When Te7S2 (C2, no. 5) is calculated with r²SCAN+rVV10, the E_form is 0.0 eV/atom.

We ran r²SCAN+U on RhVO4 (Cmm2, no. 35) and found that its calculated density is 5.90 g/cc, its E_compound − E_competing phases is 27 meV/atom and its Fermi-level density of states is 0.09 per eV per atom.

We ran HSE on BePdO3 (R-3c) and found that its computed direct band gap is 1.66 eV.

When the (20-21) surface of AgZn3 (P-6m2) is calculated with r²SCAN, the surface energy γ is 0.9 J/m2.

We ran DD-r²SCANH with spin-orbit coupling on SrHfO3 (Pnma) and found that its computed band gap is 6.8 eV. As measured, SrHfO3 (Pnma) has a band gap of 6.1 eV (film, spectroscopic ellipsometry).

We ran r²SCAN on ScNbN2 (P21/m, no. 11) and found that its atomic volume is 11 Å^3/atom.

When TiNiPt2 (P4/mmm, no. 123) is calculated with r²SCAN, the atomic volume is 14 Å^3/atom.

When Ca4Al5O10(AsO4) (Cm, no. 8) is calculated with r²SCAN, the E_form is -3.1 eV/atom.

When NaRhGeO4 (P21/m, no. 11) (element: Na, temperature: 600, vacancies: 2) is calculated with PET-MAD, by classical dynamics, the base-10 logarithm of the sodium tracer diffusivity D* (or its upper bound) at 600 K and 2% vacancies on the Na sublattice, by MD using a universal MLIP is -5.75 cm²/s and the log₁₀ σ_Na (ionic, 600 K, 2% of Na sites vacant, universal-potential MD, value or upper limit) is -0.96 S/cm.

When Np3O8 (Pm) is calculated with r²SCAN, the atomic volume is 15 Å^3/atom.

We ran r²SCAN on SrCuZnAl3 (P-6m2, no. 187) and found that its electrical resistivity at 300 K is 11 μΩ-cm.

When Hg2As3P (P212121, no. 19) (temperature: 600, bands: hse06, carriers: holes, doping: 19) is calculated with perturbation theory (r²SCAN), the ε_∞ used in AMSET is 14.8.

We ran Boltzmann equation in PET-MAD, on a structure that the potential relaxed and DFT didn't on ZnBe31O32 (P-43m) (temperature: 300) and found that its average lattice thermal conductivity at 300 K from the Boltzmann transport equation with a machine-learned potential is 81.33 W/m·K, its BTE-calculated κ_latt in the direction of easiest heat flow at 300 K (ML interatomic potential) is 81.33 W/m·K, its smallest eigenvalue of κ_lat (ML potential, phonon BTE, T = 300 K) is 81.33 W/m·K, its lattice thermal conductivity anisotropy ratio κ_max/κ_min at 300 K (BTE, machine-learned potential) is 1.00, its isotropic average of κ_l at 300 K in the absence of isotopic disorder (MLFF-based Boltzmann transport calculation) is 83.29 W/m·K and its mode-averaged relative phonon linewidth ⟨Γ/ω⟩ (MLFF + BTE, 300 K) is 0.24 %.

When Mg11HgAs8 (C2, no. 5) is calculated with HSE, the computed band gap is 1.7 eV.

When Os12GeSi11 (P3, no. 143) is calculated with r²SCAN, the shear elastic modulus is 86 GPa and the Young's modulus is 229 GPa.

We ran r²SCAN+U on corundum-type Co2O3 and found that its E_form is -1.2 eV/atom.